formula  space group  theory  computed min. direct gap [eV]  experimental value
WSSe  Cm, monoclinic  PBE  1.379  WSSe (alloy, P63/mmc): optical gap = 1.77 eV (1 layer, micro-photoluminescence peak)
KNbS2  P63/mmc  PBEsol  1.404  -